Computed values

At the DFT-HSE06 level, Ti3SiO8 (space group C2/m) (+1.6% biaxial strain in the (001) plane) shows a calculated E$_{g}$ of 2.89 eV.
At the DFT (LDA) level, tetragonal C$_{2}$Re$_{5}$ScSn$_{2}$ (space group I4/mmm, no. 139) shows a calculated E$_{g}$ of 0.00 eV.
At the DFT-HSE06 level, trigonal SeTe$_{3}$W$_{2}$ (space group P3m1, no. 156) (pressurized to 6 GPa) shows a calculated E$_{g}$ of 0.72 eV.
According to HSE06@PBE, trigonal Al$_{2}$GaIn$_{3}$N$_{6}$ (space group P3m1, no. 156) has a calculated E$_{g}$ of 1.23 eV.
Experiment gives Al2Te3 (phase not stated) a band gap of 2.5 eV. According to HSE03, rhombohedral Al$_{2}$Te$_{3}$ (aluminium telluride) (space group R3, no. 146) has a calculated E$_{g}$ of 1.18 eV.
At the rSCAN level, Ga2B2N3Sb (space group Amm2) (on the lattice of Al2B2N3Sb) shows a calculated E$_{g}$ of 0.00 eV.
At the DFT-PBEsol level, trigonal MoN$_{4}$Nb$_{2}$Ti (space group P$\bar{3}$m1, no. 164) (-1.5% biaxial strain in (0001), no Poisson relaxation) shows a calculated E$_{g}$ of 0.00 eV.
Experimentally, unstrained SiC (8H, P63mc) has a band gap of 2.86 eV (indirect, exciton gap). At the DFT-PBE level, 8H-SiC (space group P63mc) (+2% biaxial strain in the (0001) plane) shows a calculated E$_{g}$ of 1.68 eV.
In experiments on unstrained BaZr0.5Sn0.5O3 (alloy, Pm-3m), the band gap is 4.2 eV (UV-vis diffuse reflectance at room temperature). According to HSE06@PBE, tetragonal Ba$_{2}$O$_{6}$SnZr (space group P4/mmm, no. 123) (+1% biaxial strain in (001), no Poisson relaxation) has a calculated E$_{g}$ of 3.77 eV.
At the HSE06@PBE level, tetragonal HfO$_{8}$Zr$_{3}$ (space group P$\bar{4}$m2, no. 115) (under biaxial strain of +1.5% in the (001) plane) shows a calculated E$_{g}$ of 5.85 eV.
At the DFT (LDA) level, ZnCd3S3Se (space group P1) shows a calculated E$_{g}$ of 0.82 eV.
In experiments on CaS (Fm-3m), the band gap is 4.4 eV (indirect). At the GW (G₀W₀@LDA) level, rock-salt calcium sulphide (space group Fm$\bar{3}$m, no. 225) shows a calculated E$_{g}$ of 4.26 eV.